tetragonal ordered Ba0.75Ca0.25Te (space group P4/mmm, no. 123)
functional: HSEsol
theoretical minimum direct band gap: 2.138 eV

monoclinic Ca3MoO6 (space group C2/m, no. 12)
functional: PET-OMAD-S (machine-learned potential)
cell volume per atom: 12.9 Å³/atom

ZrTaGa4 (space group P6/mmm)
functional: HSE
theoretical band-gap energy: 0.00 eV

tetragonal MgNi2Al (space group P4/mmm, no. 123)
functional: RPA@r²SCAN
formation energy: -0.40 eV/atom

tetragonal Mg2SiTe4 (space group I-42m, no. 121)
functional: HSE
theoretical band-gap energy: 2.39 eV

monoclinic Zr2VS4Te2 (space group Cm, no. 8), [010]–[001] shear strain: +1.5%
functional: PBEsol+DMFT
largest long-lived d-shell local moment in the paramagnetic state: 1.400 μ_B
largest instantaneous d-shell moment m_inst: 2.136 μ_B
quasiparticle mass renormalisation: 2.159

tetragonal BaZrO3 (space group I4/mcm, no. 140), [100]–[001] shear strain: +6.75%
functional: optPBE-vdW
remark: doubtful
hole effective mass (harmonic mean over directions): 2.009 m0

triclinic Cu3P2O8 (space group P-1, no. 2)
functional: HSE
remark: not the ground state
incompressibility: 62 GPa

cubic TiIrCoPt (space group F-43m, no. 216)
functional: WC
net magnetic moment μ: 0.38 μB/atom

rhombohedral KB2AsO6 (space group R-3, no. 148)
functional: r²SCAN
incompressibility: 78 GPa

orthorhombic CsInCuSe2 (space group Cmme, no. 67)
functional: HSEsol+SOC
theoretical band-gap energy: 0.00 eV

tetragonal Ba2OTe (space group P4/nmm, no. 129), ε_biax = -1% in the (001) plane
functional: r²SCAN
average electron effective mass: 0.38 m0

trigonal PdGe4 (space group P3121, no. 152)
functional: r²SCAN
incompressibility: 88 GPa

tetragonal ordered Zn0.2Hg0.8Se0.4Te0.6 (space group I-4m2, no. 119)
functional: Stillinger-Weber (force field)
lowest zone-centre optic mode frequency (negative when imaginary): 30.86 cm^-1

Cu2NiSn (space group P4/mmm), -1.5% uniaxial strain along [110]
functional: r²SCAN+rVV10
N(E) within ~0.2 eV of EF: 0.404 states/eV per atom
mean Fermi speed: 7.627 10⁵ m/s
strain energy Es: 1.721 meV atom⁻¹
axial stress under uniaxial loading (tensile positive): -2.980 GPa

cubic BaSrInVO6 (space group F-43m, no. 216)
functional: r²SCAN
average electron effective mass: 2.33 m0

monoclinic As2InSe4Cl (space group C2/m, no. 12)
functional: r²SCAN
elastic Debye temperature θD: 196.2 K

hexagonal HfNi6Ge6 (space group P6/mmm, no. 191)
functional: optB88-vdW
formation energy: -0.30 eV/atom

α-PbO2 (space group Pbcn, no. 60), uniaxially strained by -2.4% along [100], zero transverse strain
functional: HSE
theoretical band-gap energy: 0.33 eV
lab value: unstrained PbO2 (β, P42/mnm): optical gap 1.7 eV

trigonal BaTaIrO6 (space group P312, no. 149)
functional: LDA
largest on-site spin moment: 1.027 μ_B

monoclinic Co5Pd2Ni5 (space group C2/m, no. 12), ε_biax = -1% in the (010) plane
functional: r²SCAN
theoretical band-gap energy: 0.00 eV

In4GaAsSb4 (space group Imm2), -1.6% biaxial strain in the (001) plane
functional: GGA-PBEsol
theoretical band-gap energy: 0.00 eV

monoclinic Rh6PtCu (space group C2/m, no. 12)
functional: HSE
cell volume per atom: 13.5 Å³/atom

β-KrF2 (space group P42/mnm, no. 136)
functional: mTASK
remark: doubtful
average electron effective mass: 2.21 m0

trigonal ordered TiS1.5Te0.5 (space group P3m1, no. 156)
functional: r²SCAN+D3(BJ)
N(E) within ~0.2 eV of EF: 0.326 states/eV per atom
VRH shear modulus G: 25.98 GPa
polycrystalline Young's modulus (Hill): 63.74 GPa
C11: 125.6 GPa
C12: 28.77 GPa
C13: 11.14 GPa

Sr4CaCd (space group P4/mmm)
functional: HSE
C33: 17.03 GPa
C44: 11.99 GPa
isotropic Poisson ratio (VRH): 0.274
polycrystalline longitudinal sound velocity: 2.929 km s⁻¹
polycrystalline transverse sound velocity: 1.635 km s⁻¹
elastic Debye temperature θD: 150.3 K

orthorhombic LaNiSn2 (space group Cmcm, no. 63), ε_biax = -0.8% in the (001) plane
functional: PBEsol+DMFT
largest long-lived d-shell local moment in the paramagnetic state: 0.051 μ_B
largest instantaneous d-shell moment m_inst: 0.952 μ_B
quasiparticle mass renormalisation: 1.119

monoclinic ordered Cd0.75Mg0.25S0.5Te0.5 (space group Pm, no. 6)
functional: GGA-PBEsol
remark: doubtful: the gap is so narrow that the bands may be inverted
hole effective mass (harmonic mean over directions): 0.207 m0

zincblende MgTe, ε_biax = +0.5% in the (110) plane
functional: GGA-PBEsol
strain energy Es: 0.277 meV atom⁻¹
direction-averaged in-plane stress σip (positive for tension): 0.281 GPa

monoclinic ordered Ta0.3Nb0.7 (space group C2/m, no. 12)
functional: PET-MAD-S 1.6 (machine-learned potential)
VRH shear modulus G: 19.02 GPa
polycrystalline Young's modulus (Hill): 54.01 GPa
isotropic Poisson ratio (VRH): 0.420
polycrystalline longitudinal sound velocity: 3.564 km s⁻¹
polycrystalline transverse sound velocity: 1.323 km s⁻¹
elastic Debye temperature θD: 169.8 K
lab value: Ta0.3Nb0.7 (alloy, Im-3m): Debye temperature 263 K (calorimetric, low-temperature specific heat)

rhombohedral MoCo3Si4 (space group R3, no. 146)
functional: GAM
N(E) within ~0.2 eV of EF: 0.800 states/eV per atom

CaTiGe2O7 (space group C2)
functional: HSE
shortest O nearest-neighbour distance: 1.720 Å
distance from oxygen to the furthest atom in its first coordination sphere: 1.927 Å